Formula; Symmetry; System; Theory; Calculated minimum vertical band gap [eV]; experimental value
Al3B5N8; C2, no. 5; -; HSE06@PBE; 4.330; -
LiAlCl4; -; sheet, on the lattice of LiGaCl4; GGA-PBE; 4.637; -
M'-type yttrium orthotantalate; -; (100) in-plane biaxial strain of -1.5%; DFT-LDA; 4.358; unstrained YTaO4 (C2/c): band gap = 5.0 eV (transmittance)
Si9Ge3N16; P1, no. 1; (100) in-plane biaxial strain of -1.5%; GGA-PBE; 4.102; -
cadmium(II) carbonate; R-3c, no. 167; lattice parameters set to MnCO3 values; HSEsol; 5.923; -
rock salt magnesium sulphide; Fm-3m, no. 225; (111) in-plane biaxial strain of +2.25%; HSE06@PBE; 4.464; -
WMoO6; Pmm2, no. 25; -; HSE06@PBE; 2.386; -
Y2InN3; P-3m1; -; HSEsol; 3.012; -